Simulation summary

Calculations on SrSb₃Te₆ in P2₁/m, No. 11 with r²SCAN+rVV10 yield a dNN(Sb–Te) of 2.84 Å and a dNN(Sr–Te) of 3.33 Å.

With r2SCAN, we obtain for LaCo₆Ge₆ in P6/mmm, No. 191 an unscreened plasma energy of the conduction electrons of 1.85 eV, a position of the lowest plasmon resonance of 16.78 eV, a solar absorptivity of the opaque material of 46 %, a light transmittance τv of a 10 nm layer of 23 % and a mean interband ε″ (800–2500 nm) of 41.

Calculations on Ta₄C₂N in R3̄m, No. 166 with r2SCAN yield a K0 of 295 GPa.

With r2SCAN, we obtain for Ac₂O₂(CN₂) in P3̄m1, No. 164 an energy offset between the first and second valence bands of 0.04 eV.

When Cs4V2O3S4 (Pnma) is measured, the volume is 27.52 Å³/atom (diffraction). Calculations on Cs₄V₂O₃S₄ in Pnma, No. 62 with r²SCAN+rVV10 yield a cell volume per atom of 27 Å³/atom.

Calculations on C₂₆H₂₈O₂S₄ in P1̄, No. 2 with r²SCAN+rVV10 yield a rigidity modulus of 6.3 GPa, a Young's modulus E of 16.2 GPa, a lateral contraction ratio ν of 0.30, a calculated density of 1.49 g/cm3, a bulk modulus of elasticity of 11.9 GPa and an elastic anisotropy (universal index) of 4.6.

With HSE06, we obtain for Zn₂MnBr₆ in Ibam, No. 72 a calculated band gap Eg of 4.6 eV.

Calculations on NaLiSnSe₂ in C2/m, No. 12 with r²SCAN+rVV10 yield an average Na Bader charge of 0.86 e, an average Li Bader charge of 0.86 e, an average Sn Bader charge of 0.80 e and an average Se Bader charge of -1.26 e.

Calculations on BaBi₂O₄ in R3̄m, No. 166 with r²SCAN+rVV10 shifted to the HSE06 gap yield a static refractive index n(0) of 2.16, an electronic contribution to the dielectric constant of 4.67, a RI at 589 nm of 2.26, a static electronic birefringence of 0.145, a birefringence at 589 nm of 0.189 and an Abbe number of 14.

With r2SCAN, we obtain for ordered Cs₁.₅K₀.₅CrO₄ in P3̄m1, No. 164 an average atomic basin volume of cesium from Bader analysis of 35.1 Å^3, an average atomic basin volume of potassium from Bader analysis of 18.7 Å^3, an average atomic basin volume of chromium from Bader analysis of 7.2 Å^3 and an average atomic basin volume of oxygen from Bader analysis of 18.3 Å^3.

Calculations on β-uranium disilicide in P6/mmm, No. 191 with r2SCAN yield an optical absorption per unit volume of a small spherical particle in water between 400 and 700 nm of 14 μm²/μm³ and an optical absorption per unit volume of a small spherical particle in water between 700 and 1350 nm of 4.4 μm²/μm³.

With r²SCAN+rVV10, we obtain for Tl₆TeS₂ in P31m, No. 157 an E_form of -0.4 eV atom⁻¹.